Calculated properties

orthorhombic Sn2CP4 in Aea2 was studied in hybrid DFT (HSE06), where its computed band gap equals 0.58 eV. Within BEEF-vdW, ZrWCoSi2 in I-4m2 (+3% biaxial strain in the (110) plane) is found to have a density of states within about 0.2 eV of the Fermi level of 0.905 states/eV per atom, a spin polarisation near the Fermi level of -25.77 %, a largest spin moment on one atom of 1.131 μB, an energy relative to the unstrained cell of 27.88 meV/atom and a mean in-plane stress, positive in tension of 9.355 GPa. orthorhombic ordered Sc0.6Al0.4N in Immm was studied in DFT (PBEsol), where its shear modulus (Hill average) equals 162.0 GPa, its Young's modulus (Hill average) equals 392.5 GPa, its Poisson's ratio (Hill average) equals 0.212, its longitudinal speed of sound in a polycrystal equals 10.18 km/s and its transverse speed of sound in a polycrystal equals 6.159 km/s. tetragonal LaAuZnGa2 in I-4m2 (at the lattice parameters of LaCuZnGa2) was studied in hybrid DFT (HSE06), where its lowest optical phonon at the zone centre (negative if imaginary) equals 47.73 cm⁻¹. tetragonal YSbO4 in I41/a was studied in HISS, where its computed smallest direct gap equals 5.776 eV. Al5As3Sb2 in Imm2 (+1% biaxial strain in the (001) plane) was studied in DFT (r2SCAN), where its volume equals 25.6 Å³/atom. Within DFT (PBEsol), orthorhombic NbV3Ni2 in Fmm2 (at the lattice parameters of Ta3NbNi2) is found to have a lowest optical phonon at the zone centre (negative if imaginary) of 75.73 cm⁻¹. Within BEEF-vdW, cubic KLaSi2O6 in Fm-3m is found to have a lowest optical phonon at the zone centre (negative if imaginary) of 180.5 cm⁻¹. Within DFT (PBEsol), tetragonal GeO2 (+2.4% strain applied along the [110] axis) is found to have a volume of 9.6 Å³/atom. Experimentally, unstrained GeO2 (P42/mnm) has a volume of 9.21 Å³/atom (diffraction). Within LDA (VWN), rhombohedral RbBrCl2 in R-3m is found to have an electron effective mass of 0.89 m_e. rhombohedral AuVO3 in R-3 was studied in BLYP, where its hole mass (harmonic mean over directions) equals 1.656 m_e and its highest zone-centre vibration of the computed cell equals 740.3 cm⁻¹. Within r²SCAN+D3(BJ), monoclinic GeIBr2 in C2/m (at 8 GPa) (remark: without LO-TO splitting) is found to have a highest zone-center phonon of 342 cm-1. tetragonal MgHf2Au3 in P4/mmm (at 10 GPa) was studied in revTPSS, where its density of states within about 0.2 eV of the Fermi level equals 0.685 states/eV per atom. TiNb2N3 in P63/mmc was studied in DFT (PBEsol), where its resistivity at 300 K equals 25.3 μΩ cm. rhombohedral LaAuPdIn in R3m was studied in DFT (PBEsol), where its elastic constant C13 equals 59.64 GPa, its elastic constant C33 equals 86.04 GPa, its elastic constant C44 equals 31.38 GPa, its Drude plasma energy (mean over directions) equals 5.097 eV, its Drude plasma energy (in the basal plane) equals 5.651 eV and its Drude plasma energy (along c) equals 3.752 eV. orthorhombic Na2PbCl4 in Cmmm was studied in DFT (PBEsol) (remark: doubtful), where its electron effective mass equals 0.67 m_e. Within PBEsol+SOC, Co2Ni2GePb in P4mm is found to have a magnetic moment of 0.21 μB/atom. Within DFT (r2SCAN), orthorhombic Rb2PdTe2 in Immm is found to have a lowest optical phonon at the zone centre (negative if imaginary) of 44.17 cm⁻¹, a mean lattice thermal conductivity at 300 K of 1.493 W/(m K) and a mean lattice thermal conductivity at 300 K with a single isotope of each element of 1.503 W/(m K). Within DFT (r2SCAN), K2NiF4-type Ca2SiO4 in I4/mmm (-1% biaxial strain in the (100) plane) is found to have an energy relative to the unstrained cell of 2.316 meV/atom and a mean in-plane stress, positive in tension of -3.571 GPa. MgAgGaTe3 in Cm was studied in WC (remark: doubtful: it includes the strain energy of another functional's geometry), where its formation energy equals -0.40 eV/atom. Within SevenNet-l3i5 (machine-learned potential), AuZn2Ge in P63/mmc is found to have a lowest optical phonon at the zone centre (negative if imaginary) of -52.11 cm⁻¹. Within PET-MAD-S 1.6 (machine-learned potential), cubic IrRh7 in Fm-3m is found to have a bulk modulus of 252 GPa. Within PET-OMAD-S (machine-learned potential), orthorhombic HfZr2Pt3Sn3 in Amm2 (at the lattice parameters of HfZr2Pt3Zn3) (remark: without LO-TO splitting) is found to have a highest zone-center phonon of 257 cm-1. tetragonal InGa2P2As in I-4m2 was studied in GFN1-xTB (tight binding), where its bulk modulus equals 70 GPa. CaYAu2Ge2 in P-3m1 was studied in hybrid DFT (HSE06), where its bulk modulus equals 72 GPa. Within DFT (r2SCAN), triclinic CuInSiTe3Se in P1 is found to have a volume of 29.2 Å³/atom. Ca4ClF3At4 in I-42m was studied in rVV10, where its bulk modulus equals 26 GPa. Within DFT (r2SCAN), tetragonal TiAu2 in I4/mmm is found to have a magnetic moment of 0.18 μB/atom. cubic Rb4AuCl3 in Pm-3m was studied in PBEsol0, where its computed band gap equals 4.75 eV. Li2GaAlSe4 in I-42m was studied in PBEsol+D3(BJ) (remark: without LO-TO splitting), where its highest zone-center phonon equals 431 cm-1. Within DFT (PBEsol), monoclinic ordered ZnSiPSb0.5As0.5 in C2 is found to have a bulk modulus of 76 GPa. RbCl2 in C2/m (on the lattice of CsCl2) was studied in HISS, where its lowest optical phonon at the zone centre (negative if imaginary) equals 28.14 cm⁻¹.